Computed values

GGA-PBEsol predicts that tetragonal Sc2InN3 in I4/mmm, #139 ((001) in-plane biaxial strain of +1.5%, no out-of-plane cell relaxation) has a me* of 0.30 mₑ.
AM05 gives CaF2-type PtAl2 a density of states within about 0.2 eV of the Fermi energy of 0.390 states/eV per atom and an average vF of 9.995 10⁵ m/s.
GGA-PBEsol predicts that tetragonal NbRh2Al in P4/mmm, #123 has a bulk modulus B0 of 232 GPa.
GGA-PBEsol predicts that Al2BP3 in I-4m2 (-1% uniaxial strain along [100]) has a volume per atom of 17.1 Å^3/atom.
PET-OMAD-S (machine-learned potential) gives trigonal Ni2Ga3 in P-3m1, #164 ((0001)-plane biaxial strain: -1%) an elastic strain energy of 2.157 meV atom⁻¹ and an average in-plane stress (σxx + σyy)/2 (tensile > 0) of -2.567 GPa.
GGA-PBEsol predicts that B1 NbC has a density of states within about 0.2 eV of the Fermi energy of 0.360 states/eV per atom, an average vF of 8.202 10⁵ m/s, a shear modulus (VRH average) of 222.4 GPa, a Hill-averaged Young's modulus of 542.2 GPa, a second-order elastic constant C11 of 721.8 GPa and a second-order elastic constant C12 of 121.9 GPa. Experimentally, it has a shear modulus of 188 GPa (B1, 300 K), a Young's modulus of 580 GPa, a C11 of 620 GPa (rock salt, single crystal) and a C12 of 200 GPa (rock salt, single crystal).
rSCAN gives zinc-blende CdTe in F-43m a volume per atom of 35.3 Å^3/atom. In experiments on it, the volume is 34.01 Å³/atom (diffraction).
PBE+D3(BJ) predicts that LiCd in Fd-3m (on the lattice of LiAl) has a density of states within about 0.2 eV of the Fermi energy of 0.281 states/eV per atom and an average vF of 11.40 10⁵ m/s.
PET-OMAD-S (machine-learned potential) gives L12 YPt3 ((001) in-plane biaxial strain of +2%, no out-of-plane cell relaxation) a lowest optical phonon frequency at Γ (imaginary shown as negative) of 105.8 cm^-1.
GGA-PBEsol gives rhombohedral NaInO2 in R-3m, #166 a volume per atom of 12.5 Å^3/atom.
optB88-vdW gives orthorhombic VTiSi4 in F222, #22 a formation energy from the elements of -0.38 eV/atom.
GGA-PBEsol predicts that monoclinic Ta2AsP in Pc, #7 has a shear modulus (VRH average) of 116.8 GPa, a Hill-averaged Young's modulus of 294.5 GPa, a maximum zone-centre vibrational frequency of the computational cell of 388.6 cm^-1, a ΔE_mix vs. I41md TaP and I41md TaAs of 18.97 meV atom⁻¹, a ν (Hill average) of 0.261 and a longitudinal wave velocity of the polycrystalline aggregate of 5.498 km/s.
AM05 predicts that cubic ZnSe ((001)-plane biaxial strain: +2%) has an elastic strain energy of 3.841 meV atom⁻¹ and an average in-plane stress (σxx + σyy)/2 (tensile > 0) of 1.290 GPa.
LAK predicts that zinc-blende ZnTe ((001)-plane biaxial strain: -1.2%) has an orientationally averaged effective hole mass (harmonic average) of 0.237 mₑ, an elastic strain energy of 3.010 meV atom⁻¹ and an average in-plane stress (σxx + σyy)/2 (tensile > 0) of -1.213 GPa. Experiment gives unstrained ZnTe (F-43m) a hole mass of 0.6 m_e (300 K).
GGA-PBE predicts that cubic WMo2Ru in Fm-3m, #225 (remark: without LO-TO splitting) has a maximum zone-center phonon frequency (no LO-TO splitting) of 173 cm^-1.
GGA-PBEsol predicts that B2 MgAg ((001)-plane biaxial strain: +1.5%) (remark: doubtful: the k-mesh, or the interpolation on it, may be too coarse) has a calculated density of 6.139 g/cm^3, an average distance from each atom to its closest neighbor of 2.854 Å, a minimum first-shell coordination distance d_min of Mg of 2.854 Å, a first-shell Mg bond distance (max.) of 2.854 Å and a strain component in the direction normal to (001) of -2.039 %. Experiment gives unstrained MgAg (Pm-3m) a density of 6.042 g/cm³ (single crystal, 298 K).